First-principles data

hexagonal gallium aluminum nitride (Ga<sub>2</sub>AlN<sub>3</sub>) in P6<sub>3</sub>mc, no. 186, +1.12% [0001]/[11-20] shear strain by PBE0@PBE => calculated lowest direct band-gap energy E<sub>dir</sub> 4.502 eV [expt.: Ga2AlN3 (alloy, P63mc): band gap 4.09 eV (film, photoluminescence peak)]
monoclinic tantalum vanadium niobium carbide (Ta<sub>2</sub>VNb<sub>3</sub>C<sub>6</sub>) in C2/m, no. 12, +1.5% equibiaxial strain in (100) by PET-OMAD-S (machine-learned potential) => strain energy 9.053 meV atom⁻¹, mean in-plane stress σ<sub>∥</sub> (positive = tensile) 8.857 GPa
rhombohedral TiSiC<sub>2</sub> in R3m, no. 160 by DFT (PBEsol) => direction-averaged hole mass m<sub>h</sub> (harmonic mean) 1.370 mₑ, shear modulus (VRH average) 64.50 GPa, E<sub>Hill</sub> 173.7 GPa, elastic stiffness coefficient c<sub>11</sub> 348.7 GPa, elastic stiffness coefficient c<sub>12</sub> 112.8 GPa
cubic intermetallic TiW in Pm-3m, no. 221 by SevenNet-0 (machine-learned potential) => V/N 15.7 Å³ per atom
TiSiO4 in F-43m by DFT (PBE) (remark: doubtful) => a-axis lattice constant 7.973 Å, average of the 4 shortest interatomic distances from the Ti site 1.811 Å
monoclinic HfO<sub>2</sub> in P2<sub>1</sub>/c, no. 14 by PW91 => calculated lowest direct band-gap energy E<sub>dir</sub> 4.114 eV [expt.: smallest direct gap 5.61 eV (monoclinic, powder, 300 K, diffuse reflectance)]
BaPbO3 in Imma, +2.4% biaxial strain in the (001) plane by HSE06@PBE (remark: doubtful: the step to a band edge, which was taken from another method's bands, may not hold here) => calculated electronic band gap 0.34 eV
trigonal calcium zirconium oxide (CaZrO<sub>3</sub>) in P3m1, no. 156, +2% equibiaxial strain in (0001) by SevenNet-l3i5+D3(BJ) (machine-learned potential) => V/N 12.9 Å³ per atom [expt.: unstrained CaZrO3 (Pm-3m): volume 12.99 Å³/atom (diffraction)]
rhombohedral lead magnesium sulfide (PbMgS<sub>2</sub>) in R3m, no. 160, P = 3 GPa by PBE0@PBE => calculated lowest direct band-gap energy E<sub>dir</sub> 2.981 eV
tetragonal Ti<sub>2</sub>CS<sub>2</sub> in I4/mmm, no. 139 by PBE+D3(BJ) (remark: doubtful) => lattice constant c 10.12 Å
orthorhombic zirconium titanium silicide (ZrTiSi<sub>2</sub>) in Pmmm, no. 47, P = 8 GPa by r2SCAN meta-GGA => a-axis lattice constant 3.749 Å, unit-cell edge length b 3.842 Å, lattice constant c 4.248 Å, volumetric mass density 5.299 g/cm3, mean nearest-neighbour (NN) spacing 2.684 Å, min. Ti–1NN distance 2.684 Å
orthorhombic vanadium tungsten niobium carbide (VW<sub>2</sub>NbC<sub>4</sub>) in Pmm2, no. 25, P = 5 GPa by DFT (PBE) => near-Fermi-level density of states (DOS, window half-width ≈ 0.2 eV) 0.652 states/eV per atom
orthorhombic tantalum vanadium oxide (TaVO<sub>5</sub>) in Pmm2, no. 25, +4.5% [010]/[001] shear strain by GLLB-SC => conduction-band effective mass 2.63 mₑ
monoclinic Ge<sub>3</sub>Si<sub>5</sub> in Pm, no. 6 by GFN1-xTB (tight binding) => V/N 22.8 Å³ per atom
monoclinic Al<sub>2</sub>SbBi in Pm, no. 6, ordered Pm structure with 56% unlike-atom pairs by DFT (PBEsol) => formation energy per atom 0.00 eV/atom
Ba2CdTeS6 in I4/m, at 3 GPa by vdW-DF-cx => calculated electronic band gap 0.00 eV
rhombohedral Rb<sub>2</sub>PbSeSO<sub>6</sub> in R-3m, no. 166 by LAK (remark: doubtful: it includes the strain energy of another functional's geometry) => formation energy per atom -1.63 eV/atom
orthorhombic W<sub>3</sub>MoSe<sub>6</sub>Te<sub>2</sub> in Pmm2, no. 25, +5.4% [010]/[001] shear strain by optB88-vdW => calculated electronic band gap 0.75 eV
RbLi₄La in P6/mmm, uniaxial [0001] strain of -3% by DFT (PBEsol) (remark: without LO-TO splitting) => ω<sub>max</sub>(Γ) 313 cm^-1
C, 2D sheet, -1.5% in-plane biaxial strain by DFT (PBE) => strain energy 15.65 meV atom⁻¹, avg. in-plane σ<sub>2D</sub> (tension > 0) -6.443 N/m
orthorhombic SiGe in Imm2, no. 44 by DFT-LDA => shear modulus (VRH average) 61.95 GPa, E<sub>Hill</sub> 149.7 GPa, Poisson's ratio (Voigt–Reuss–Hill average) 0.208, Vickers hardness H<sub>V</sub> from an empirical formula 9.354 GPa, isotropic aggregate V<sub>P</sub> 6.436 km/s
monoclinic PbSi<sub>5</sub>N<sub>8</sub> in Pm, no. 6 by DFT-LDA (remark: doubtful: it includes the strain energy of another functional's geometry) => formation energy per atom -0.96 eV/atom
cubic nickel silicide (NiSi<sub>2</sub>) in Fm-3m, no. 225, -2.4% strain along the [001] axis, no transverse cell relaxation by PET-OMAD-S (machine-learned potential) (remark: without LO-TO splitting) => ω<sub>max</sub>(Γ) 351 cm^-1
scheelite LuVO<sub>4</sub> by DFT (PBEsol) (remark: without LO-TO splitting) => ω<sub>max</sub>(Γ) 825 cm^-1 [expt.: highest zone-centre phonon 830 cm⁻¹ (Raman)]